Calculated properties

rhombohedral ordered GaP$_{0.2}$As$_{0.6}$Sb$_{0.2}$ (R3m) / SevenNet-l3i5 (machine-learned potential) / E$_f$ -0.30 eV per atom
tetragonal FeCo$_2$Cu (P4/mmm) / PET-OMat-S (machine-learned potential) / lowest ω$_{opt}$(Γ) (< 0 if imaginary) 175.1 cm-1
cubic CaLaAl$_2$O$_6$ (Fm$\bar{3}$m) / DFT (PBE) / density 5.037 g/cc / avg. NN distance r$_{NN}$ 2.049 Å / a-axis lattice constant 7.570 Å / average Al-site bond length (6 nearest neighbors) 1.893 Å
orthorhombic Ti$_3$Zn (Pmm2), ε$_{biax}$ = -1.5% in the (001) plane / DFT (PBEsol) / average volume per atom 15.6 Å3/atom
HfO2 (P42/nmc), +1.5% uniaxial strain along [100] / DFT (PBE) (remark: without LO-TO splitting) / highest Γ-point phonon frequency 646 cm-1; vs measured: unstrained HfO2 (P21/c): highest zone-centre phonon = 773 cm⁻¹ (Raman scattering)
CoPtCu6 (P-6m2) / DFT (PBE) / density 10.66 g/cc / avg. NN distance r$_{NN}$ 2.566 Å / a-axis lattice constant 5.201 Å / c-axis length 4.225 Å / average Co-site bond length (12 nearest neighbors) 2.592 Å
GaAs (gallium arsenide) / DFT (LDA) / computed direct band gap 0.452 eV; vs measured: band gap = 1.42 eV (sphalerite, 298 K)
cubic MnZn (Pm$\bar{3}$m) / DFT (LDA) (remark: not the ground state) / density 8.178 g/cc / avg. NN distance r$_{NN}$ 2.513 Å / a-axis lattice constant 2.902 Å / average Zn-site bond length (8 nearest neighbors) 2.513 Å
trigonal GeSSe (P$\bar{3}$m1), ε$_{biax}$ = +1.5% in the (0001) plane / DFT (LDA) / density of electronic states g(E) within roughly 0.2 eV on either side of the Fermi level 0.220 states/eV per atom / ΔE vs. the undeformed cell 4.420 meV/atom / average in-plane stress (tensile positive) 2.199 GPa
monoclinic ordered Ge$_{0.5}$Si$_{0.5}$O$_2$ (P2) / SevenNet-l3i5 (machine-learned potential) / average volume per atom 13.8 Å3/atom
CSi7 (Amm2), +1% uniaxial strain along [010], other dimensions held / DFT (PBE) / density of electronic states g(E) within roughly 0.2 eV on either side of the Fermi level 0.092 states/eV per atom
anatase TiO2 (I41/amd), +2% uniaxial strain along [001] / rigid-ion Morse (force field) / lowest ω$_{opt}$(Γ) (< 0 if imaginary) 234.7 cm-1